DFT results

With HSE06, we obtain for CsCl-type CsI (Pm-3m) a lattice parameter a of 4.641 angstrom. As measured, it has a = 4.57 Å (CsCl type, 298 K).
With revTPSS, we obtain for Ca3Fe2Si3O12 (Ia-3d) a lattice parameter a of 12.104 angstrom. In the lab, it shows a = 12.048 Å (andradite, synthetic end member).
Calculations on K2Ca(CO3)2 (R-3m) with r2SCAN yield a lattice parameter a of 5.380 angstrom and a lattice parameter c of 17.982 angstrom. In experiments on it, a = 5.387, c = 18.16 Å (diffraction).
Calculations on TbB2 (P6/mmm) with vdW-DF-cx yield a lattice parameter a of 3.290 angstrom and a lattice parameter c of 3.880 angstrom. Experimentally, it has a = 3.28, c = 3.86 Å (hexagonal).
Calculations on HgCl₂ (corrosive sublimate) (Pnma) with rev-vdW-DF2 yield a lattice parameter a of 12.663 angstrom, a b lattice parameter of 6.029 angstrom and a lattice parameter c of 4.315 angstrom. As measured, it has a = 12.735, b = 5.963, c = 4.325 Å (diffraction, on the paper's own axes).
With rVV10, we obtain for PdGd (Cmcm) a lattice parameter a of 3.802 angstrom, a b lattice parameter of 10.812 angstrom and a lattice parameter c of 4.581 angstrom. Experiment gives it a = 3.736, b = 10.55, c = 4.548 Å (diffraction, on the paper's own axes).
Calculations on C (carbon) (Fd3̄m) with PBEsol yield a lattice parameter a of 3.554 angstrom. Experimentally, C (Fd-3m) has a = 3.567 Å (diamond, 298 K, natural specimen, X-ray diffraction).
With r2SCAN+rVV10, we obtain for Nb₂Mn₄O₉ (P3̄c1) a lattice parameter a of 5.271 angstrom and a lattice parameter c of 14.228 angstrom. When it is measured, a = 5.335, c = 14.32 Å (diffraction).
Calculations on K₂Mn(SO₄)₂·2H₂O (P1̄) with LDA yield a lattice parameter a of 6.337 angstrom, a b lattice parameter of 7.129 angstrom, a lattice parameter c of 10.510 angstrom, an angle between the b and c axes of 72.38 degrees, a β angle of 74.46 degrees and a γ of 69.75 degrees.
With rev-vdW-DF2, we obtain for RbSb (P2₁2₁2₁) a lattice parameter a of 7.228 angstrom, a b lattice parameter of 7.302 angstrom and a lattice parameter c of 12.806 angstrom. Experimentally, it has a = 7.197, b = 7.315, c = 12.815 Å (diffraction, on the paper's own axes).
With BLYP, we obtain for Heusler MnCo₂Si (Fm3̄m) a lattice parameter a of 5.707 angstrom. Experimentally, it has a = 5.654 Å (L2_1 Heusler).
With r2SCAN0, we obtain for Ba3Gd2P4S16 (Pbcn) a lattice parameter a of 19.292 angstrom, a b lattice parameter of 10.341 angstrom and a lattice parameter c of 12.824 angstrom. When it is measured, a = 19.127, b = 10.28, c = 12.648 Å (293 K, diffraction, on the paper's own axes).
Calculations on CdP₄ (cadmium tetraphosphide) (P2₁/c) with r2SCAN yield a lattice parameter a of 5.285 angstrom, a b lattice parameter of 5.174 angstrom, a lattice parameter c of 7.656 angstrom and a β angle of 99.37 degrees. Measurements on it find a = 5.27, b = 5.19, c = 7.66 Å (X-ray diffraction, on the paper's own axes).
With r2SCAN0, we obtain for W₂YbLiO₈ (P2/c) a lattice parameter a of 4.933 angstrom, a b lattice parameter of 5.842 angstrom, a lattice parameter c of 10.798 angstrom and a β angle of 114.66 degrees.
With MS2, we obtain for orthorhombic molybdenum hemicarbide a lattice parameter a of 4.723 angstrom, a b lattice parameter of 6.024 angstrom and a lattice parameter c of 5.188 angstrom. Measurements on it find a = 4.731 Å (powder XRD, on the paper's own axes).
Calculations on PbCl2-type ThS2 (Pnma) with LAK yield a lattice parameter a of 7.363 angstrom, a b lattice parameter of 4.393 angstrom and a lattice parameter c of 8.735 angstrom. Experimentally, it has a = 7.267, b = 4.273, c = 8.615 Å (diffraction, on the paper's own axes).
With r2SCAN, we obtain for Cu3Au-type Pt₃Sc a lattice parameter a of 3.985 angstrom. Measurements on it find a = 3.958 Å (diffraction).
With BEEF-vdW, we obtain for K3SmGa3B12S12I (P6322) a lattice parameter a of 13.006 angstrom and a lattice parameter c of 9.424 angstrom. Measurements on it find a = 12.921, c = 9.318 Å (293 K, diffraction).
With PBE, we obtain for Cu₂CeSi₂ (I4/mmm) a lattice parameter a of 4.084 angstrom and a lattice parameter c of 9.835 angstrom. Experiment gives Cu2CeSi2 (I4/mmm) a = 4.103, c = 9.926 Å (ThCr2Si2 type, polycrystal, cast sample, <200 ppm Fe, X-ray Guinier powder).
With r2SCAN, we obtain for α-dirhodium trioxide a lattice parameter a of 5.145 angstrom and a lattice parameter c of 13.901 angstrom. As measured, it has a = 5.108, c = 13.81 Å (powder).
Calculations on wolframite-type magnesium wolframate (P2/c) with rVV10 yield a lattice parameter a of 4.720 angstrom, a b lattice parameter of 5.752 angstrom, a lattice parameter c of 4.987 angstrom and a β angle of 90.47 degrees. Experimentally, it has a = 4.686, b = 5.674, c = 4.927 Å (powder XRD, on the paper's own axes).
With PBEsol, we obtain for pyrite-type rhodium diselenide (Pa3̄) a lattice parameter a of 5.992 angstrom. Experimentally, it has a = 5.982 Å (diffraction).
With r2SCAN+D3, we obtain for L12 Pd₃Y (Pm3̄m) a lattice parameter a of 4.069 angstrom. Measurements on Pd3Y (Pm-3m) find a = 4.061 Å (diffraction).
Calculations on Ga₃Co (P4₂/mnm) with r2SCAN+rVV10 yield a lattice parameter a of 6.162 angstrom and a lattice parameter c of 6.368 angstrom. In the lab, it shows a = 6.242, c = 6.441 Å (powder X-ray diffraction with Si internal standard).